Calculated properties

| compound | symmetry | case | functional | remark | result | expt. |
|---|---|---|---|---|---|---|
| ZnSnO3 | R-3 | on the lattice of ZnGeO3 | r2SCAN+SOC | - | calculated Eg (direct) 2.847 eV | unstrained ZnSnO3 (R-3): optical gap = 3.7 eV (at an unstated temperature, by optical absorption) |
| ordered InSe0.5S0.5 | #8 | - | DFT-LDA | doubtful: it includes the strain energy of another functional's geometry | formation energy -0.53 eV atom⁻¹ | - |
| VCoSi | #216 | +1% strain applied along the [001] axis | AM05 | without LO-TO splitting | highest optical phonon frequency at Γ 382 cm⁻¹ | - |
| SnGe4Si7 | Cm | - | mBJ | doubtful | average electron effective mass 0.42 mₑ | - |
| ZrTiGe4O12 | C2 | +1.2% shear strain between [001] and [010] | GGA-PBE | - | strain energy Es 0.280 meV/atom; shear stress σs 0.523 GPa | - |
| InGaZnO4 | #160 | -2% strain applied along the [11-20] axis | GGA-PBEsol | - | average electron effective mass 0.19 mₑ | unstrained InGaZnO4 (R-3m): electron mass = 0.2 m_e (Seebeck coefficient against carrier density) |
| InGa5As3Sb3 | #8 | - | rSCAN | - | calculated E_gap 0.00 eV | - |
| LaGaO3 | #74 | -0.8% (010) biaxial strain | GGA-PBEsol | - | maximum first-shell bond length around gallium 1.994 Å; (010) out-of-plane strain 0.736 % | - |
| NbC | #187 | - | rSCAN | - | electronic density of states near the Fermi level (within about 0.2 eV) 0.783 states/eV per atom; mean carrier speed at the Fermi energy 3.734 10⁵ m/s | - |
| ZnIn2GeO6 | I4/m | - | MACE-MPA-0 (machine-learned potential) | - | min. optical phonon freq. at Γ (imag. as negative) -274.7 cm⁻¹ | - |
| MnFe3 | #221 | +0.5% (001) biaxial strain | MACE-MPA-0 (machine-learned potential) | - | min. optical phonon freq. at Γ (imag. as negative) 130.9 cm⁻¹ | - |
| Ag2CdTl | #25 | -3% [100] uniaxial strain, lateral dimensions fixed | GGA-PBE | doubtful | mean carrier speed at the Fermi energy 9.633 10⁵ m/s; strain energy Es 5.019 meV/atom | - |
| B2NP | #164 | - | r²SCAN | - | electronic density of states near the Fermi level (within about 0.2 eV) 0.270 states/eV per atom; mean carrier speed at the Fermi energy 10.21 10⁵ m/s | - |
| ordered InP0.5As0.5 | #115 | +2% (110) biaxial strain | GGA-PBE | - | V/N 28.5 Å³/atom | - |
| LiCuZr4Sb6 | #121 | -1% strain applied along the [110] axis | GGA-PBEsol | - | V/N 21.7 Å³/atom | - |
| bcc Ta | - | - | AM05 | - | elastic constant C44 77.25 GPa; νH 0.350; vL (polycrystal) 4.238 km s⁻¹; shear sound speed (polycrystalline) 2.038 km s⁻¹; elastic Debye temperature θD 262.2 K | C44 = 82.5 GPa (single crystal), Poisson's ratio = 0.35 (bcc, soft annealed), longitudinal speed of sound = 4.113 km/s (298 K, quasi-isotropic), transverse speed of sound = 2.031 km/s (298 K, quasi-isotropic), Debye temperature = 245 K (bcc, calorimetric, approximate) |
| RhCoAl2 | #123 | -1.5% strain applied along the [100] axis | MACE-MPA-0 (machine-learned potential) | - | V/N 12.6 Å³/atom | - |
| HfSiO4 | R-3m | - | HSE06@PBE | - | calculated Eg (direct) 3.408 eV | - |
| ordered Hg0.5Cd0.5Se0.5Te0.5 | #123 | - | GGA-PBE | - | electronic density of states near the Fermi level (within about 0.2 eV) 0.359 states/eV per atom | - |
| hexagonal La2O3 | - | under biaxial strain of -3% in the (0001) plane, other dimensions fixed | GGA-PBEsol | doubtful | strain energy Es 34.84 meV/atom | - |
| Si2GeO6 | #21 | +2% (001) biaxial strain | GGA-PBEsol | - | calculated Eg (direct) 4.383 eV | - |
| ordered PbHgS1.5Se0.5 | #156 | - | HSE06@PBE | doubtful: the step to a band edge, which was taken from another method's bands, may not hold here | calculated E_gap 1.01 eV | - |
| kesterite-type Cu2ZnSiS4 | - | - | GGA-PBEsol | - | calculated E_gap 1.57 eV | Cu2ZnSiS4 (α, orthorhombic): band gap = 3.04 eV |
| MnBi | #194 | -1.5% (11-20) biaxial strain | PET-OMat-S (machine-learned potential) | - | strain energy Es 3.173 meV/atom; direction-averaged in-plane stress σip (positive for tension) -1.569 GPa | - |